{"formula": "Er", "sg": "P6₃/mmc, #194", "xc": "r²SCAN", "average volume per atom [Å³ per atom]": 31.1, "lab value": "volume 30.50 Å³/atom (43 K, diffraction)"}